First-principles data

Q: What does PBEsol give for ordered SnS<sub>0.6</sub>Se<sub>0.4</sub> (Immm, No. 71)?
A: The bulk modulus B is 59 GPa.

Q: What does r2SCAN give for Ga<sub>4</sub>Al<sub>3</sub>N<sub>5</sub>AsP (Cm, No. 8)?
A: The mean density of states in a window of roughly ±0.4 eV centred on E<sub>F</sub> is 0.051 states/eV per atom and the energy of mixing ΔE<sub>mix</sub> (reference states: Ga<sub>4</sub>Al<sub>3</sub>N<sub>5</sub>P<sub>2</sub> and Ga<sub>4</sub>Al<sub>3</sub>N<sub>5</sub>As<sub>2</sub>, both in space group Cm) is 1.841 meV/atom.

Q: What does PBEsol give for NaCaAsO<sub>4</sub> (I-4, No. 82)?
A: The softest optical mode frequency at q = 0 (negative if unstable) is 113.0 cm⁻¹, the average ε<sub>∞</sub> is 2.486, the n<sub>∞</sub> (orientational average) is 1.577 and the signed birefringence (n<sub>ε</sub> − n<sub>ω</sub>) is -0.004.

Task: estimate the BEEF-vdW result for CsRb<sub>3</sub>Cu<sub>2</sub>O<sub>4</sub> (Amm2, No. 38) (remark: doubtful: it includes the strain energy of another functional's geometry).
Answer: formation energy -1.08 eV/atom

Task: estimate the PBEsol result for Heusler FeCo2Ge (Fm-3m) (-0.8% uniaxial strain along [111]) (remark: without LO-TO splitting).
Answer: ω<sub>max</sub>(Γ) 262 cm⁻¹

Q: What does r²SCAN+D3(BJ) give for In<sub>3</sub>GaTeSeS<sub>2</sub> (Pm, No. 6)?
A: The CBM effective mass is 0.37 m0.

Task: estimate the r2SCAN result for VNi5 (F-43m).
Answer: mean density of states in a window of roughly ±0.2 eV centred on E<sub>F</sub> 0.768 states/eV per atom

Q: What does r²SCAN+D3(BJ) give for HfMoS<sub>3</sub>Te (P3m1, No. 156) (pressure: 4 GPa)?
A: The V/N is 19.7 Å^3/atom.

Task: estimate the MS2 result for MgAuGa (F-43m, No. 216).
Answer: V/N 19.7 Å^3/atom
When MgAuGa (P-62m) is measured, the volume is 17.62 Å³/atom (296 K, diffraction).

Task: estimate the HSE06 result for Sr4PbO5 (I4).
Answer: formation energy -2.40 eV/atom

Task: estimate the MACE-MPA-0 (machine-learned potential) result for LaYCu<sub>2</sub>Ga<sub>6</sub> (Amm2, No. 38).
Answer: softest optical mode frequency at q = 0 (negative if unstable) 57.61 cm⁻¹

Task: estimate the HSE06 result for In3GaP2As2 (Amm2).
Answer: V/N 25.7 Å^3/atom

Task: estimate the r²SCAN+D3(BJ) result for LuYO3 (P21/m).
Answer: ε<sub>s</sub> 11.7

Task: estimate the PBEsol result for AlYO3 (R-3).
Answer: Θ<sub>D</sub> (elastic) 567.1 K

Task: estimate the r2SCAN result for ZnAlBSe<sub>4</sub> (I-4, No. 82).
Answer: V/N 22.0 Å^3/atom

Q: What does HSE06 give for CoB (cobalt monoboride) (Pnma, No. 62) ((010) plane strained biaxially by +1.5%)?
A: The softest optical mode frequency at q = 0 (negative if unstable) is 179.8 cm⁻¹.

Task: estimate the SCAN result for BaMgPt<sub>2</sub>Zn (I-4m2, No. 119).
Answer: formation energy -0.83 eV/atom

Task: estimate the PBEsol result for SrPbAlNbO<sub>6</sub> (F-43m, No. 216).
Answer: V/N 11.8 Å^3/atom

Q: What does PBEsol give for Li2BaSrAs2 (P-3m1)?
A: The V/N is 24.7 Å^3/atom.

Q: What does r2SCAN give for Ir3Te8 (R-3)?
A: The elastic stiffness coefficient c<sub>33</sub> is 141.4 GPa, the elastic stiffness coefficient c<sub>44</sub> is 67.29 GPa, the Poisson's ratio (Voigt–Reuss–Hill average) is 0.203, the polycrystalline longitudinal elastic wave velocity v<sub>l</sub> is 3.924 km/s, the aggregate shear-wave velocity V<sub>S</sub> is 2.396 km/s and the Θ<sub>D</sub> (elastic) is 269.6 K.

Q: What does HISS give for In<sub>3</sub>Ga<sub>2</sub>P<sub>2</sub>Sb<sub>3</sub> (C2, No. 5) ((010) plane strained biaxially by +1.6%)?
A: The V/N is 28.4 Å^3/atom.

Task: estimate the r2SCAN result for Hf<sub>2</sub>RuCu (P4/mmm, No. 123).
Answer: mean density of states in a window of roughly ±0.2 eV centred on E<sub>F</sub> 0.652 states/eV per atom, average v<sub>F</sub> 3.751 10⁵ m/s, polarization-averaged intraband plasma energy 4.455 eV, ħω_p,ab 4.468 eV, c-axis unscreened plasma energy 4.431 eV and (ρλ)_avg over directions 11.53 10⁻¹⁶ Ω m²

Q: What does LDA give for La<sub>2</sub>Au (R-3m, No. 166) (with the lattice vectors of La<sub>2</sub>Rh)?
A: The mean density of states in a window of roughly ±0.2 eV centred on E<sub>F</sub> is 1.266 states/eV per atom and the average v<sub>F</sub> is 3.100 10⁵ m/s.

Q: What does PBEsol give for Ba<sub>2</sub>LuAgO<sub>4</sub> (P4/mmm, No. 123)?
A: The V/N is 19.0 Å^3/atom.